First-principles data

ScAlN₂ in R3̄m, No. 166
functional: PBE
bulk modulus: 219 GPa

SiC in C2/m, No. 12
functional: r²SCAN
bulk modulus: 201 GPa
lab value: SiC (3C, F-43m): bulk modulus = 227 GPa (Raman)

Al₂PAs in P3m1, No. 156, cell parameters taken from Ga₂PAs
functional: PBEsol
bulk modulus: 84 GPa

Mg3Se2S in Imm2
functional: PET-OMAD-S (machine-learned potential)
bulk modulus: 49 GPa

InAl₅Sb₂As₄ in Pmm2, No. 25
functional: SevenNet-l3i5 (machine-learned potential)
bulk modulus: 57 GPa

3R-NbS2 in R3m
functional: LDA
bulk modulus: 62 GPa
lab value: bulk modulus = 57 GPa (3-layer polytype, powder X-ray diffraction in a diamond anvil cell to 14 GPa)

NiCdO4 in Imma
functional: PET-OMAD-S (machine-learned potential)
bulk modulus: 41 GPa

Fe₆CoNi₅ in P4/mmm, No. 123
functional: MACE-MPA-0 (machine-learned potential)
bulk modulus: 168 GPa

PdPt3 in Pm-3m
functional: PBEsol
bulk modulus: 270 GPa

ScInSi2O7 in C2
functional: SevenNet-l3i5 (machine-learned potential)
bulk modulus: 153 GPa

NbIrAl₂ in I4̄m2, No. 119
functional: MACE-MPA-0 (machine-learned potential)
bulk modulus: 181 GPa

NaIn₅S₈ in F4̄3m, No. 216
functional: PET-MAD-S 1.6 (machine-learned potential)
bulk modulus: 62 GPa

B2 ScAg
functional: AM05
bulk modulus: 94 GPa

GeSSe in P3m1
functional: LDA
bulk modulus: 47 GPa

NbW₂Mo₃ in C2/m, No. 12
functional: PET-MAD-S 1.6 (machine-learned potential)
bulk modulus: 188 GPa

PbAl2SnO6 in P4/mmm
functional: PBE
bulk modulus: 164 GPa

Zn₈S₅Se₃ in P3m1, No. 156
functional: MACE-MPA-0 (machine-learned potential)
bulk modulus: 64 GPa

Ta₃Te₄ in C2/m, No. 12
functional: PET-OMat-S (machine-learned potential)
bulk modulus: 75 GPa

B₂NP in P3m1, No. 156
functional: r²SCAN
bulk modulus: 226 GPa

Ba₂TiSnO₆ in Fm3̄m, No. 225
functional: PBEsol
bulk modulus: 164 GPa

TiAlCu2 in P4mm
functional: MACE-MPA-0 (machine-learned potential)
bulk modulus: 127 GPa

Ti₂CoPtSi₂ in P2₁/m, No. 11
functional: SevenNet-0 (machine-learned potential)
bulk modulus: 180 GPa

SnSi₂Ge₃ in Cm, No. 8, Cm-ordered, unlike-pair fraction 44%
functional: PET-MAD-S 1.6 (machine-learned potential)
bulk modulus: 66 GPa

Li₂PbNP in P4/mmm, No. 123
functional: PET-OMAD-S (machine-learned potential)
bulk modulus: 64 GPa

Pb₃SeTe₂ in P3̄m1, No. 164
functional: CHGNet 0.3.0 (machine-learned potential)
bulk modulus: 31 GPa

W in Im-3m
functional: PET-OMat-S (machine-learned potential)
bulk modulus: 294 GPa
lab value: bulk modulus = 310 GPa (bcc)

B1 InP
functional: LDA
bulk modulus: 88 GPa
lab value: bulk modulus = 130 GPa (6-coordinate, high-pressure phase)

ScInN₂ in P4/mmm, No. 123
functional: PBEsol
bulk modulus: 194 GPa

FeTi₂Te₃Se in Cm, No. 8
functional: PET-OMat-S (machine-learned potential)
bulk modulus: 40 GPa

Ni₅Te₈ in C2/m, No. 12
functional: PET-OMat-S (machine-learned potential)
bulk modulus: 64 GPa

Cd₂HfSnO₆ in R3, No. 146
functional: SevenNet-0 (machine-learned potential)
bulk modulus: 153 GPa

wurtzite InSb in P6₃mc, No. 186, optimized starting from the Cmc2_1 phase
functional: PBE
bulk modulus: 37 GPa
lab value: InSb (zincblende, F-43m): bulk modulus = 47.4 GPa